Computed values

Crystal, Symmetry, System, experiment, Theory, Remark, Result
Ba2CaFeO6, Fm-3m, "(110) surface, 5.8 Å film", -, LDA, -, electron affinity 4.40 eV
orthorhombic MgLa3Al, Cmcm, -, -, PBEsol, -, volume 29.0 Å³/atom
cubic NaRhF6, Fm-3m, -, -, PBEsol, -, bulk modulus 20 GPa
monoclinic MnSnSe4, C2/m, -, -, rVV10, -, density of states within about 0.4 eV of the Fermi level 0.397 states/eV per atom; spin polarisation near the Fermi level -5.89 %; largest spin moment on one atom 2.936 μB
CrRu2, P63/mmc, "(10-10) surface, 10.7 Å film", -, LDA, doubtful: it includes the strain energy of another functional's geometry, surface energy 3.54 J/m2
monoclinic Zn2SeMoO7, P21, "P_O center (site 6 of 7), 1 in every 28 substituted", -, RS-DDH, -, theoretical widest gap near the Fermi level 3.108 eV; theoretical gap between filled and empty levels 3.108 eV; net spin moment of the cell 1 μB; largest spin moment on one atom 0.455 μB
Mo15Co, Pm-3m, "neutral Mo vacancy (site 4 of 4), 32-atom cell", -, r²SCAN, -, density of states within about 0.4 eV of the Fermi level 0.665 states/eV per atom; spin polarisation near the Fermi level 4.49 %; net spin moment of the cell 4.057 μB; largest spin moment on one atom 1.899 μB
tetragonal K4Li3AgSe4, I-42m, -, -, PBEsol, -, mean electron mass 0.23 m_e
orthorhombic ScGeTe4, Cmc21, "free-standing 2D crystal, 1L", -, r²SCAN+rVV10, -, mean distance to the nearest neighbour 2.732 Å; height between the outermost atoms 7.563 Å; lattice constant a 3.908 Å; lattice constant b 11.10 Å
tetragonal MoRh2Zn, P4/mmm, -, -, PBEsol, -, elastic constant C13 187.7 GPa; elastic constant C33 304.4 GPa; elastic constant C44 148.8 GPa; Poisson's ratio (Hill average) 0.290; longitudinal speed of sound in a polycrystal 5.961 km/s; transverse speed of sound in a polycrystal 3.242 km/s
AuIn8Bi2, -, "(100)-oriented film, ~8 Å thick, indexed on the ordered crystal's axes, outermost In replaced by Ag", -, HSE06, -, work function 4.03 eV
orthorhombic Cu3SbS4, Pmn21, -, Cu3SbS4 (I-42m): volume = 19.55 Å³/atom (diffraction), PBEsol, -, volume 19.0 Å³/atom
monoclinic Na2ScSbSeS3, Pm, -, -, PBEsol, -, longitudinal speed of sound in a polycrystal 4.884 km/s; transverse speed of sound in a polycrystal 2.851 km/s; elastic Debye temperature 337.1 K
hexagonal La2Pd2SiAs, P-6m2, -, -, vdW-DF-cx, doubtful: it includes the strain energy of another functional's geometry, energy of formation -1.07 eV/atom
monoclinic NiV2S4, C2/m, "(001) surface plane, 15.6-Å-thick slab", -, HSE06, -, theoretical band gap 0.00 eV
rhombohedral BeCd3S2Te2, R3m, "(11-20) surface plane, 8.4-Å-thick slab", -, r²SCAN, -, surface energy 0.27 J/m2
orthorhombic Al4TiGeO10, Amm2, "neutral V_O center (next to 3 Al and 1 Ti), vs. pure elements, 48 atoms/cell", -, r²SCAN+D3(BJ), -, defect formation energy 6.95 eV
tetragonal LaMnRuP2, I-4m2, "neutral P_i center, vs. pure elements, 25 atoms/cell", -, TM, doubtful: it includes the strain energy of another functional's geometry, defect formation energy 1.72 eV
Pd6ZnSi, I4/mmm, "(100) surface, 6.1 Å film", -, HSE03, doubtful, density of states within about 0.2 eV of the Fermi level 0.560 states/eV per atom
tetragonal Co3PtNi2, I41/amd, "(001) surface plane, 15.8-Å-thick slab", -, r²SCAN, -, work function 4.59 eV
Ti3V2CrC6, C2/m, "Hf substituting for Ti (site 1 of 2), 1 in 6", -, MS0, doubtful: it includes the strain energy of another functional's geometry, substitution energy -0.53 eV
monoclinic ordered Hf1.5Ti0.5CN, C2/m, "neutral N_i center, 48-atom host supercell", -, HSE06, -, density of states within about 0.4 eV of the Fermi level 0.229 states/eV per atom
FeIr4Zn, -, "(110)-oriented film, thickness ≈ 8 Å, Mn substituted for the outermost Fe", -, HSE06, -, theoretical band gap 0.00 eV
orthorhombic La2Ni9Si, Cmmm, "neutral V_La center, vs. pure elements, 36 atoms/cell", -, r²SCAN+rVV10, -, defect formation energy 4.83 eV